1. 2H-WS₂ in P6₃/mmc: DFT-LDA mean atomic volume 17.1 Å³/atom; vs observed: volume = 17.68 Å³/atom (diffraction)
2. tetragonal Al1 Mn1 in P4/mmm: DFT (PBEsol) mean atomic volume 12.8 Å³/atom
3. trigonal Al1 Ga1 Sn6 Zr10 in P-31m: DFT-LDA mean atomic volume 20.3 Å³/atom
4. Pb3Zr2TiO9 in Cm: DFT (PBE) mean atomic volume 14.3 Å³/atom
5. LaGe2NbO8 in I-4m2: SevenNet-0 (machine-learned potential) mean atomic volume 13.1 Å³/atom
6. FeMoAs2 in Pmn21: PET-OMat-S (machine-learned potential) mean atomic volume 15.5 Å³/atom
7. tetragonal Br4 Cl3 I1 In4 Tl4 in I4mm: MACE-MPA-0 (machine-learned potential) mean atomic volume 34.2 Å³/atom
8. GeAsSe in Pnna: DFT-LDA mean atomic volume 23.9 Å³/atom; vs observed: volume = 24.94 Å³/atom (diffraction)
9. trigonal Hg1 N1 P1 Sn1 in P3m1: DFT (PBE) mean atomic volume 21.9 Å³/atom
10. cubic Al1 Sb1 in F-43m: PET-OMAD-S+D3(BJ) (machine-learned potential) mean atomic volume 28.2 Å³/atom; vs observed: volume = 28.86 Å³/atom (diffraction)
11. orthorhombic B2 C1 Ni2 Y1 in Fmmm: DFT (PBEsol) mean atomic volume 10.6 Å³/atom
12. monoclinic As1 Ga2 In2 N3 in Cm: DFT (PBEsol) mean atomic volume 15.9 Å³/atom
13. ε-Cu3Sn in Pmmn: r2SCAN meta-GGA mean atomic volume 14.1 Å³/atom; vs observed: volume = 14.05 Å³/atom (diffraction)
14. orthorhombic Ge1 O4 Si1 in P2₁2₁2: DFT (PBE) mean atomic volume 8.7 Å³/atom
15. tetragonal K1 Li1 N2 Ti1 in P-4m2: DFT (PBEsol) mean atomic volume 15.1 Å³/atom
16. monoclinic Ni1 Ru1 Si2 in P2₁: MACE-MPA-0 (machine-learned potential) mean atomic volume 12.2 Å³/atom
17. orthorhombic Ir1 Ni1 Si2 in Pmc2₁: PET-OMat-S (machine-learned potential) mean atomic volume 13.3 Å³/atom
18. trigonal Cd2 Se1 Te1 in P3m1: DFT (PBEsol) mean atomic volume 31.2 Å³/atom
19. trigonal Hg2 Pd1 Pt3 Te6 in P-3m1: PET-OMat-S (machine-learned potential) mean atomic volume 25.5 Å³/atom
20. hexagonal Si1 Ta1 in P6₃/mmc: DFT-LDA mean atomic volume 20.1 Å³/atom
21. CuAl2-type Ta₂Ni: PET-OMat-S (machine-learned potential) mean atomic volume 15.6 Å³/atom; vs observed: volume = 15.55 Å³/atom (diffraction)
22. wurtzite InSb in P6₃mc: SevenNet-l3i5 (machine-learned potential) mean atomic volume 36.6 Å³/atom; vs observed: InSb (F-43m): volume = 33.85 Å³/atom (diffraction)
23. monoclinic C3 Nb1 Ta2 in C2/m: DFT (PBEsol) mean atomic volume 11.0 Å³/atom
24. tetragonal Cd1 Hg1 Te2 in P-4m2: AM05 mean atomic volume 34.9 Å³/atom
25. In8Te2Se3S3 in P3m1: PBE+D3(BJ)+SOC mean atomic volume 29.4 Å³/atom
26. Ba2SrZr2Nb2O12 in R-3m: DFT (PBEsol) mean atomic volume 14.2 Å³/atom
27. trigonal Al1 As1 In2 P2 in P3m1: PET-OMAD-S (machine-learned potential) mean atomic volume 24.5 Å³/atom
28. hexagonal Si1 Sn1 in P-6m2: DFT (PBE) mean atomic volume 27.9 Å³/atom
29. trigonal Al1 Ru3 Zr2 in P-3m1: DFT (PBE) mean atomic volume 16.3 Å³/atom
30. monoclinic Bi1 S1 Sb3 Se2 Te3 in Cm: PBE+D3(BJ) mean atomic volume 29.2 Å³/atom
31. trigonal C1 N1 Nb4 S2 in P-3m1: MACE-MPA-0 (machine-learned potential) mean atomic volume 13.5 Å³/atom
32. orthorhombic Al2 As1 In2 Sb3 in Amm2: r2SCAN meta-GGA mean atomic volume 30.4 Å³/atom